Computed values

hybrid DFT (HSE06) run on YInGa2N4 [I-4], -3.6% biaxial strain in the (001) plane, other dimensions held finished: calculated smallest direct gap = 3.104 eV
PET-OMAD-S (machine-learned potential) run on Cd3ZnSTe3 [R3m] finished: shear modulus (Hill average) = 16.55 GPa, Young's modulus (Hill average) = 44.26 GPa, elastic constant C11 = 71.39 GPa, elastic constant C12 = 32.98 GPa, elastic constant C13 = 29.95 GPa, elastic constant C33 = 80.13 GPa
DFT (PBEsol) run on SrAg2Te2 (strontium silver telluride) [P-3m1, #164] finished: energy of formation = -0.70 eV/atom
DFT (r2SCAN) run on Sc2S3 [Fddd] finished: mean electronic relative permittivity = 7.084, long-wavelength refractive index (mean over directions) = 2.662
hybrid DFT (HSE06) run on B3AlP3As [Amm2, #38], P = 1.5 GPa finished: volume = 14.1 Å³/atom
AM05 run on lanthanum fluorosulfide [P-6m2, #187] finished: energy of formation = -3.08 eV/atom
MACE-MPA-0 (machine-learned potential) run on W5Ag intermetallic [Cmmm, #65], biaxially strained by -1% in the (001) plane finished: lowest optical phonon at the zone centre (negative if imaginary) = 64.65 cm⁻¹
DFT (r2SCAN) run on inverse perovskite Ti3InN, +3% uniaxial strain parallel to [001] finished: density = 6.190 g/cm³, mean distance to the nearest neighbour = 2.249 Å, shortest distance from In to its first shell of neighbours = 2.913 Å, longest distance from In to its first shell of neighbours = 2.980 Å, mean transverse strain = -1.470 %; vs experiment: unstrained Ti3InN (cubic, Pm-3m): density 6.15 g/cm³ (X-ray density)
DFT (PBEsol) run on Rb2Li2OBr2 [I4/mmm, #139] finished: volume = 23.5 Å³/atom
DFT (PBEsol) run on Hf4SnC2Se [P-6m2] finished: calculated band gap = 0.00 eV
DFT (PBEsol) run on lithium platinate [C2/m, #12], ε = +2.25% along [100], all other strain components zero finished: lowest optical phonon at the zone centre (negative if imaginary) = 108.8 cm⁻¹, mean electronic relative permittivity = 5.514, long-wavelength refractive index (mean over directions) = 2.348
PET-OMat-S (machine-learned potential) run on C16 Al2Cu finished: volume = 14.9 Å³/atom; vs experiment: volume 14.96 Å³/atom (diffraction)
hybrid DFT (HSE06) run on LuCo2Ge2 (lutetium cobalt germanide) [I4/mmm, #139], +1.5% uniaxial strain parallel to [001] (remark: without LO-TO splitting) finished: top optical phonon = 325 cm-1
r2SCAN+rVV10 run on M-type LuTaO4 [C2/c], -1.5% uniaxial strain along [001], other dimensions held finished: energy relative to the unstrained cell = 3.181 meV/atom, uniaxial stress, positive in tension = -5.875 GPa
DFT (r2SCAN) run on MnPtF6 (manganese platinum fluoride) [R-3, #148] finished: energy of formation = -2.11 eV/atom
TM run on Mg2AgGaTe4 (magnesium silver gallium telluride) [I-42m, #121], +1.5% uniaxial strain parallel to [001] finished: volume = 31.6 Å³/atom
DFT (r2SCAN) run on Zn2SSe [P3m1], +1.5% uniaxial strain along [0001] finished: volume = 21.3 Å³/atom
revPBE0 run on Hf2Pt2TlSb (hafnium platinum thallium antimonide) [I-42d, #122], lattice parameters set to Hf2Pt2AlSb values finished: calculated band gap = 1.77 eV
HISS+SOC run on ordered PbS0.5Se0.5 [R-3m, #166] finished: calculated smallest direct gap = 0.240 eV; vs experiment: PbS0.5Se0.5 (alloy, Fm-3m): band gap 0.33 eV (300 K)
DFT-LDA run on LiTiRuSb (lithium titanium ruthenium antimonide) [F-43m, #216] finished: mean electron mass = 0.81 m_e
DFT (r2SCAN) run on cubic CaZrF6 [Fm-3m], +2.4% biaxial strain in the (001) plane, other dimensions held finished: mean distance to the nearest neighbour = 2.054 Å, shortest distance from Ca to its first shell of neighbours = 2.248 Å, longest distance from Ca to its first shell of neighbours = 2.336 Å
SevenNet-0 (machine-learned potential) run on HfPt5Al intermetallic [P4/mmm, #123] finished: bulk modulus = 197 GPa
r2SCAN+rVV10 run on PNbO4 [I41/a] finished: energy of formation = -2.23 eV/atom
r2SCAN+rVV10+SOC run on Ga3Al2N3As2 [R3m] finished: density of states within about 0.2 eV of the Fermi level = 0.102 states/eV per atom
hybrid DFT (HSE06) run on NbPtGa [F-43m], +2% uniaxial strain along [001], other dimensions held finished: calculated band gap = 0.97 eV
HSE06+D3(BJ) run on MgThBr6 (magnesium thorium bromide) [C2/m, #12] finished: calculated smallest direct gap = 4.726 eV, hole mass (harmonic mean over directions) = 1.404 m_e, shear modulus (Hill average) = 12.48 GPa, Young's modulus (Hill average) = 31.30 GPa, Poisson's ratio (Hill average) = 0.254
DFT (r2SCAN) run on InGa5As6 (indium gallium arsenide) [P31m, #157] finished: lowest optical phonon at the zone centre (negative if imaginary) = 56.36 cm⁻¹, mean lattice thermal conductivity at 300 K = 22.20 W/(m K), lattice thermal conductivity across the c axis at 300 K = 21.81 W/(m K), lattice thermal conductivity along the c axis at 300 K = 22.97 W/(m K), mean lattice thermal conductivity at 300 K with a single isotope of each element = 22.43 W/(m K)
DFT (PBEsol) run on Sr2ZnTe2F2 [P-4m2] finished: bulk modulus = 50 GPa
hybrid DFT (HSE06) run on ScGa4AlAs6 (scandium gallium aluminum arsenide) [P3m1, #156] finished: calculated smallest direct gap = 1.580 eV
DFT (PBEsol) run on zinc metavanadate [Amm2, #38], biaxially strained by +2% in the (001) plane finished: lowest optical phonon at the zone centre (negative if imaginary) = 22.10 cm⁻¹, mean electronic relative permittivity = 4.088, long-wavelength refractive index (mean over directions) = 2.022
DFT (PBEsol) run on ZrPtZn2 intermetallic [F-43m, #216] finished: bulk modulus = 153 GPa
hybrid DFT (HSE06) run on LiVSeS2 [Cm] finished: volume = 23.7 Å³/atom